| Compound | Space group | Method | Result | expt. |
|---|---|---|---|---|
| In2Na2SiS6 | I-42d | r2SCAN+rVV10 | volume 25.7 Å³ per atom | In2Na2SiS6 (Cc): volume 24.43 Å³/atom (293 K, diffraction) |
| TlCsCl4 | I4_1/a | DFT (r2SCAN) | volume 36.9 Å³ per atom | - |
| Co2NbTi | Fm-3m | DFT (r2SCAN) | density 7.68 g/cm³; cohesive energy 5.39 eV/atom; states at Fermi level 0.914 per eV per atom | - |
| Pt2BaCsAs2 | P-6m2 | DFT (r2SCAN) | volume 28.2 Å³ per atom | - |